Calculated properties

## S4 Se2 Sn3 (C2/m), two-dimensional crystal, 2 ML
PBE0@PBE results
electron affinity: 4.72 eV

## beta-InSe (P63/mmc), sheet, 1 layer
PBE+D3(BJ) results
electron affinity: 4.37 eV
measured: InSe (layered, R3m): electron affinity 4.45 eV (few layers)